BiSb3Te6 in R3m
functional: hybrid DFT (HSE06)
calculated E_g: 0.54 eV
experiment: BiSb3Te6 (alloy, R-3m): band gap 0.17 eV (FTIR absorption edge)

Rb2Bi6O3S6Cl2 in P-1
functional: r2SCAN+rVV10
shear elastic modulus: 12 GPa
modulus of elasticity in tension: 33 GPa

Ca2HfZrO6 in P21/c
functional: DFT (r2SCAN)
remark: without LO-TO splitting
maximum zone-center phonon frequency (no LO-TO splitting): 782 cm-1

α-indium(I) chloride in P213, cubic
functional: r2SCAN+rVV10
shear elastic modulus: 6 GPa
modulus of elasticity in tension: 16 GPa